Computed values

With optB86b-vdW, we obtain for a substitutional chromium impurity at the tantalum site in 1T-TaS₂ (1/9 substitution) (remark: doubtful: it includes the strain energy of another functional's geometry) an energy of substitution of 1.20 eV.
Calculations on Cr12Sn3Si (space group Fm-3) with r²SCAN+rVV10 yield a formation enthalpy of 0.30 eV atom⁻¹.
Calculations on rock-salt KBr (space group Fm-3m) with HSE06 yield a calculated widest band gap in the vicinity of the Fermi level of 5.613 eV and a calculated gap between the highest occupied and lowest unoccupied levels of 5.613 eV. As measured, it has a band gap of 7.4 eV.
Calculations on a substitutional nitrogen impurity at the sulfur site in WSSe (space group P6̄m2, No. 187) (1/8 substitution) with vdW-DF-cx (remark: doubtful: it includes the strain energy of another functional's geometry) yield an energy of substitution of 1.48 eV.
Calculations on the (100) surface of Pt4Cu3Sn (space group I4/mmm) (4.0 Å film) with r2SCAN yield an electronic DOS in a window of about ±0.2 eV centered on the Fermi energy of 0.531 states/eV per atom.
With PET-OMat-S (machine-learned potential), we obtain for Mg2LaCo9 (space group R-3m) a formation enthalpy of -0.02 eV atom⁻¹.
With HSE12s+SOC, we obtain for HfSb2 (space group P4/nmm) an atomic volume of 24.0 Å3/atom. Measurements on HfSb2 (Pnnm) find a volume of 24.00 Å³/atom (diffraction).
Calculations on the (100) surface of GdCuGa3 (space group I4mm) (4.1 Å film) with HSE12 (remark: doubtful) yield a work function Φ of 4.34 eV.
Calculations on a neutral iron antisite on the sulfur site in eldfellite (NaFeS₂O₈) (cell size N_atoms = 36) with LDA (remark: not the ground state) yield a total magnetic moment per cell of 17 μ_B and a highest spin magnetic moment among all atomic sites of 4.098 μ_B.
Calculations on ScHf3Pt2 (space group Pmc21) with PBEsol (remark: without LO-TO splitting) yield a highest Γ-point phonon frequency of 240 cm-1.
Calculations on Sc₄O (space group C2/c, No. 15) with optB88-vdW yield an electronic DOS in a window of about ±0.4 eV centered on the Fermi energy of 1.420 states/eV per atom.
With r²SCAN+rVV10, we obtain for a neutral actinium antisite on the scandium site in AcScO₃ (space group Imma, No. 74) (30-atom supercell, elemental reference states) a formation energy E_f of 4.72 eV.
Calculations on the (010) face of CsZnAs (space group C2/m, No. 12) (4.2 Å slab) with HSE06 yield a surface energy γ of 0.44 J/m^2.
Calculations on MoIr3Al2 (space group P4/mmm) with HSE06 yield an electronic DOS in a window of about ±0.2 eV centered on the Fermi energy of 0.149 states/eV per atom.
Calculations on a neutral S vacancy (site 4 of 4) in Pb3SnS4 (space group Pm) (32-atom cell) with rVV10 yield an average displacement of first-nearest-neighbor atoms away from the defect site of -0.113 Å and a largest displacement of a host atom of 0.295 Å.
With HSE06, we obtain for the (110) face of Fe₅Pt₃PdNi (space group P4mm, No. 99) (3.8 Å slab) a net magnetization of 1.89 μB per atom.
With PBEsol, we obtain for Ce substituting for Nb in NbO (space group Pm-3m) (1 in 12) an electronic DOS in a window of about ±0.4 eV centered on the Fermi energy of 0.493 states/eV per atom.
With rev-vdW-DF2, we obtain for the (11-20) surface of Si4CGe3 (space group P3m1) (5.5 Å film) a work function Φ of 5.01 eV.
With LDA, we obtain for the (001) face of AgBO₂ (space group C2/c, No. 15) (9.5 Å slab) an ionisation energy of 6.67 eV.
Calculations on the (0001) face of TiMo₄ (space group R3̄m, No. 166) (4.5 Å slab) with r2SCAN yield a calculated E_gap of 0.00 eV.
Calculations on the neutral gallium vacancy (site 2 of 3) in Ga₃Al₃N₅P (space group Pm, No. 6) (24-atom supercell, elemental reference states) with vdW-DF-cx (remark: doubtful: it includes the strain energy of another functional's geometry) yield a formation energy E_f of 1.84 eV.
Calculations on a neutral tin antisite on the sulfur site (site 2 of 6) in HfSnS₃Te (space group Cm, No. 8) (cell size N_atoms = 24) with vdW-DF-C09 yield an electronic DOS in a window of about ±0.4 eV centered on the Fermi energy of 0.191 states/eV per atom.
Calculations on the neutral phosphorus vacancy in B₆N₅P (space group Pmm2, No. 25) (cell size N_atoms = 48) with HSE06 yield a calculated widest band gap in the vicinity of the Fermi level of 2.939 eV and a calculated gap between the highest occupied and lowest unoccupied levels of 0.000 eV.
With r2SCAN, we obtain for a neutral Cl interstitial in Na2PbMnCl6 (space group R3) (30-atom cell, from the pure elements) a formation energy E_f of 0.39 eV.
Calculations on a substitutional indium impurity at the bismuth site in tetragonal zircon BiVO₄ (1/8 substitution) with HSE06 yield an energy of substitution of -0.16 eV.
With r²SCAN+SOC, we obtain for the neutral tungsten vacancy in NbWO₄ (space group I4₁md, No. 109) (cell size N_atoms = 36) an electronic DOS in a window of about ±0.4 eV centered on the Fermi energy of 0.271 states/eV per atom.
Calculations on Ta₉VMo₆ (space group P4mm, No. 99) (middle impurity pair) with LDA yield an electronic DOS in a window of about ±0.4 eV centered on the Fermi energy of 0.917 states/eV per atom.
Calculations on a substitutional silicon impurity at the sulfur site in 1T-NbS₂ (12.5% Si doping) with rVV10 yield an electronic DOS in a window of about ±0.4 eV centered on the Fermi energy of 0.531 states/eV per atom.
Calculations on the (100) face of Ti₂Mo₃Si₃ (space group Ibam, No. 72) (9.6 Å slab) with PBEsol yield a work function Φ of 3.99 eV.
Calculations on the (001) face of scheelite ScVO₄ (5.3 Å slab) with r²SCAN+D3(BJ) yield an ionisation energy of 8.18 eV.
Calculations on Cr₂Co₅NiS₈ (space group I4̄m2, No. 119) with PET-OMat-S (machine-learned potential) yield a G_Hill of 22.98 GPa, a polycrystalline Young's modulus (Hill) of 60.47 GPa, a highest phonon frequency at q = 0 for the cell used in the calculation of 461.6 cm-1, an enthalpy of mixing ΔH_mix from the P4̄3m end members CrNi₃S₄ and CrCo₃S₄ of -2.865 meV atom⁻¹, a Poisson's ratio (Hill) of 0.315 and a polycrystalline P-wave velocity of 4.436 km s⁻¹.
With BEEF-vdW, we obtain for a two-dimensional structure of CdMn₂Br₆ (space group P3̄1m, No. 162) (2-layer) a CBM depth below vacuum of 4.58 eV.